DFT results

## ZrSn2S3Se3, nanosheet, in the TiSn2S3Se3 lattice
DFT-PBEsol results
remark: doubtful: the gap is so narrow that the bands may be inverted
electron effective mass m*: 0.37 m_e

## Ga4AlP5 (I-4)
DFT-PBEsol results
mass density: 3.794 g/cm3
avg. NN distance rNN: 2.356 Å
length of lattice vector a: 8.607 Å
cell parameter along the c axis: 5.444 Å
⟨d⟩ from the P site to its 4 NNs: 2.357 Å

## ZrTi (Pm-3m), at 15 GPa
DFT-PBE results
atomic volume: 17.6 Å³/atom

## ZrV2N3 (P-3m1)
DFT-PBEsol results
N(E) within ~0.2 eV of EF: 0.676 states/eV per atom

## Sn2Ge2SSe3 (Pm), -1% biaxial strain in the (001) plane
r2SCAN+rVV10 results
length of lattice vector a: 4.526 Å
b-axis lattice constant: 3.874 Å
cell parameter along the c axis: 11.22 Å
mass density: 5.502 g/cm3
avg. NN distance rNN: 2.577 Å
minimum first-shell distance around Se: 2.572 Å

## In2Al3P2As3 (R3m)
optB86b-vdW results
electron effective mass m*: 0.09 m_e

## In4Ga3As7 (R3m), ordered, space group R3m, 14% unlike pairs
SevenNet-l3i5 (machine-learned potential) results
atomic volume: 27.1 Å³/atom

## MgCd2ZnS4 (P3m1), [11-20] axis strained uniaxially by +1.6%
PET-OMat-S (machine-learned potential) results
strain energy per atom: 1.037 meV atom⁻¹
stress along the uniaxial loading direction (positive for tension): 0.855 GPa

## Y3ReO8 (Cmcm)
MACE-MPA-0 (machine-learned potential) results
lowest zone-centre optic mode frequency (negative when imaginary): -75.37 cm-1

## Ag3Cu3Al2 (Pmm2)
PET-OMat-S (machine-learned potential) results
bulk modulus B: 110 GPa

## Pb2HfTiO6 (Amm2)
LAK results
calculated band gap Eg: 3.22 eV

## Be12Co (I4/mmm), -1% biaxial strain parallel to (001)
DFT-r2SCAN results
calculated band gap Eg: 0.00 eV

## rutile hafnium dioxide
DFT-r2SCAN results
atomic volume: 12.6 Å³/atom
measured: HfO2 (P21/c): volume = 11.53 Å³/atom (diffraction)

## BC8 elemental tin
PET-OMat-S (machine-learned potential) results
atomic volume: 32.9 Å³/atom
measured: Sn (I41/amd): volume = 27.05 Å³/atom (diffraction)

## TlMnZr2F11 (C2/m)
DFT-r2SCAN results
net spin moment: 0.33 Bohr magnetons per atom

## Cd2AsBr (P3m1)
MACE-MPA-0+D3(BJ) (machine-learned potential) results
atomic volume: 31.2 Å³/atom